DFT results

We ran DFT-PBEsol on CuZnGaSe₃ (Cm, No. 8) and found that its formation energy per atom is -0.5 eV per atom. When Ag₄I₃Cl (Pm3̄m, No. 221) is calculated with DFT-r2SCAN, the formation energy per atom is -0.4 eV per atom. We ran DFT-PBEsol on SrAg2SiS3Se (P1) and found that its formation energy per atom is -0.9 eV per atom. When Pb₆SiO₈ (F4̄3m, No. 216) is calculated with DFT-r2SCAN, the formation energy per atom is -1.6 eV per atom. When LiSeAsS (Pm) is calculated with DFT-r2SCAN, the formation energy per atom is -0.7 eV per atom. We ran MS-B86bl on HgBe₂SSe₂ (P3m1, No. 156) and found that its formation energy per atom is -0.5 eV per atom. We ran DFT-r2SCAN on HfZr₃Ge₂N₂ (P3m1, No. 156) and found that its formation energy per atom is -1.3 eV per atom. We ran DFT (LDA) on LiCuS (P6₃/mmc, No. 194) (remark: doubtful: it includes the strain energy of another functional's geometry) and found that its formation energy per atom is -0.8 eV per atom. We ran SevenNet-l3i5 (machine-learned potential) on Sr₂AuCu (Fm3̄m, No. 225) and found that its formation energy per atom is -0.4 eV per atom. When BaAgZnAs2 (I-4m2) is calculated with DFT-PBEsol, the formation energy per atom is -0.5 eV per atom. We ran rev-vdW-DF2 on Ti₂Pt (I4/mmm, No. 139) and found that its formation energy per atom is -0.7 eV per atom. When K₂MgSiS₄ (I4̄2m, No. 121) is calculated with DFT-HSE06, the formation energy per atom is -1.3 eV per atom. We ran DFT (LDA) on MgZr₃N₄ (I4/mmm, No. 139) and found that its formation energy per atom is -2.0 eV per atom. When MoVW₂ (F4̄3m, No. 216) is calculated with DFT-HSE06, the formation energy per atom is -0.1 eV per atom. We ran SevenNet-l3i5 (machine-learned potential) on Mg₂SnSiAs₄ (I4̄, No. 82) and found that its formation energy per atom is -0.3 eV per atom. We ran AM05 on Fr₂MgZnI₆ (P3̄m1, No. 164) (remark: doubtful: it includes the strain energy of another functional's geometry) and found that its formation energy per atom is -1.1 eV per atom. We ran DFT-HSE06 on ScMo₅ (P4/mmm, No. 123) and found that its formation energy per atom is 0.1 eV per atom. We ran PET-OMat-S (machine-learned potential) on alpha-TiCu₄ and found that its formation energy per atom is -0.1 eV per atom. When TiCu4 (Pnma) is measured, the formation enthalpy is -27.65 kJ/mol (calorimetry). We ran r2SCAN+rVV10 on MgZnO₂ (P4̄m2, No. 115) and found that its formation energy per atom is -2.3 eV per atom. When Mg₃N₂ (R3̄c, No. 167) is calculated with DFT-r2SCAN, the formation energy per atom is -0.9 eV per atom. Experimentally, Mg3N2 (Ia-3) has a formation enthalpy of -460.66 kJ/mol (298 K). When ZrRuS (F4̄3m, No. 216) is calculated with RPA@r2SCAN, the formation energy per atom is -0.7 eV per atom. We ran DFT-HSE06 on AlNbO4 (F-43m) and found that its formation energy per atom is -3.0 eV per atom. When Co₂STe (P4̄m2, No. 115) is calculated with PET-OMat-S (machine-learned potential), the formation energy per atom is -0.2 eV per atom. When Mg4TaNbN6 (Cm) is calculated with DFT-PBEsol, the formation energy per atom is -1.1 eV per atom.